First-principles data

* Nb6MoZn (I4/mmm): DFT-PBEsol electron-phonon resistivity at 300 K 47.9 uOhm cm
* Na2AgTlBr5Cl (P1): DFT (LDA) average volume per atom 27.1 Å^3/atom
* Nb3NiMo4 (P4/mmm): DFT-PBEsol DOS within ~0.2 eV of EF 0.782 states/eV per atom, shear modulus (VRH average) 84.45 GPa, isotropic Young's modulus in the Voigt–Reuss–Hill (VRH) scheme 226.2 GPa, elastic constant C11 376.3 GPa, elastic constant C12 162.9 GPa, elastic constant C13 162.5 GPa
* Pt3Cu (I4/mmm), with the lattice vectors of Co3Cu: DFT-r2SCAN theoretical energy band gap 0.00 eV
* L12 TiPd3 (Pm-3m), biaxially strained by +2% in the (001) plane: revTPSS average volume per atom 14.8 Å^3/atom [lab value: unstrained TiPd3 (Pm-3m): volume 13.94 Å³/atom (diffraction)]
* ZrTiS4Br4 (C2): HSE06+D3 maximum zone-centre phonon frequency ω_max of the modelled cell 595.4 cm⁻¹, energy of mixing ΔE_mix (reference states: ZrS2Br2 and TiS2Br2, both in space group C2/m) 4.822 meV/atom
* ordered Mg0.8Zn0.2O (I4/mmm), 9 GPa: DD-r2SCANH theoretical Eg (direct) 7.580 eV
* CuAu-ordered copper aluminum disulfide: DFT-r2SCAN mean phonon thermal conductivity κph at a temperature of 300 K 10.77 W m-1 K-1, κL perpendicular to c at 300 K 12.07 W m-1 K-1, direction-averaged lattice contribution to the thermal conductivity at 300 K with every element isotopically pure 10.84 W m-1 K-1